First-principles data

## Pb3MgSnS5 [I4mm], +1% biaxial strain in the (100) plane
PBEsol results
conduction-band effective mass: 0.24 m₀

## α-alane (aluminum hydride)
PW91 results
remark: doubtful
directionally averaged hole effective mass (harmonic mean): 3.982 m₀

## cesium magnesium fluoride (CsMgF₃) [Pm3̄m, #221]
GW (G0W0@PBE) results
calculated bandgap: 10.60 eV

## Li₂NiP₂O₇ [Imma, #74]
PBE+U results
calculated bandgap: 1.93 eV

## hexagonal boron nitride, at 1.5 GPa
LDA results
remark: doubtful
directionally averaged hole effective mass (harmonic mean): 0.860 m₀

## SrAl₂SnO₆ [I4̄2m, #121], at 4 GPa
r²SCAN results
directionally averaged hole effective mass (harmonic mean): 1.254 m₀

## Na₂MgMnF₇ [Imma, #74]
r²SCAN results
largest atomic spin magnetic moment: 3.730 μ_B

## In₄AlN₅ [R3̄m, #166]
PBE results
remark: doubtful
directionally averaged hole effective mass (harmonic mean): 0.643 m₀

## AlBN₂ [P3m1, #156], -3.6% biaxial strain in the (0001) plane
GW (G0W0@PBE) results
calculated bandgap: 5.00 eV

## InAlN₂ [P4/mmm, #123]
GW (G0W0@PBE) results
calculated smallest direct gap: 3.183 eV
experiment: Al0.5In0.5N (alloy, wurtzite, P63mc): optical gap 2.56 eV (film, sputtered on sapphire, degenerate n-type 10^20-10^21 cm-3, Burstein-Moss shifted)

## Tl₈C₄Te₂SeS [R3m, #160], -2% biaxial strain in the (11-20) plane
PBEsol results
energy relative to the unstrained structure: 5.364 meV/atom
⟨σ_∥⟩ (tension positive): -1.803 GPa

## AuCuIn₄ [I422, #97]
PBEsol results
remark: doubtful: the k-mesh, or the interpolation on it, may be too coarse
D(E) averaged from about 0.2 eV below to about 0.2 eV above E_F: 0.372 states/eV per atom

## tin nitride (Sn₃N₄) [P31c, #159]
PBEsol results
Voigt–Reuss–Hill shear modulus: 43.96 GPa
VRH Young's modulus: 117.3 GPa
single-crystal elastic constant C11: 178.8 GPa
single-crystal elastic constant C12: 90.38 GPa
single-crystal elastic constant C13: 84.54 GPa
experiment: Sn3N4 (γ, spinel, Fd-3m): shear modulus 64 GPa (nanoindentation)

## orthorhombic barium titanate, +2% biaxial strain in the (010) plane
PBE results
volume per atom: 14.2 Å3/atom
experiment: unstrained BaTiO3 (Amm2): volume 12.87 Å³/atom (diffraction)

## orthorhombic tridymite (silica) [C222₁, #20], -1% biaxial strain in the (001) plane
HSE06 results
calculated smallest direct gap: 7.362 eV
experiment: unstrained SiO2 (P42/mnm): optical gap 8.75 eV (single crystal, 290 K, optical absorption threshold)

## AgCuAl₂ [P2/m, #10], -1.2% biaxial strain in the (001) plane
PET-OMAD-S (machine-learned potential) results
volume per atom: 14.6 Å3/atom

## V₂CO [R3̄m, #166], at 6 GPa
PBEsol results
relative volume change: -2.096 %

## MgAuSn [F-43m], on the lattice of MgCuSn
MS2 results
D(E) averaged from about 0.2 eV below to about 0.2 eV above E_F: 0.305 states/eV per atom
mean magnitude of the group velocity on the Fermi surface: 11.04 10⁵ m/s

## HfGe₂TiO₈ [Pmm2, #25], +3% uniaxial strain along [010]
PET-OMat-S+D3(BJ) (machine-learned potential) results
energy relative to the unstrained structure: 5.150 meV/atom
uniaxial stress (+ tensile, − compressive): 4.963 GPa

## GeSiO₄ [Cmmm, #65], +2.4% uniaxial strain along [001], other dimensions held
PBE0@PBE results
calculated bandgap: 5.41 eV

## HfZrCl8 [P2]
PBE0 results
calculated bandgap: 5.65 eV

## Au₃Pb [Fm3̄m, #225]
LDA results
D(E) averaged from about 0.2 eV below to about 0.2 eV above E_F: 0.271 states/eV per atom
mean magnitude of the group velocity on the Fermi surface: 10.01 10⁵ m/s

## ScBiSb₂Se₂Te₄, two-dimensional structure, +1.5% uniaxial strain along a shortest lattice vector
PBE results
remark: doubtful
ionisation energy: 5.46 eV

## LiHTe [Pmc2₁, #26]
SevenNet-0 (machine-learned potential) results
volume per atom: 21.8 Å3/atom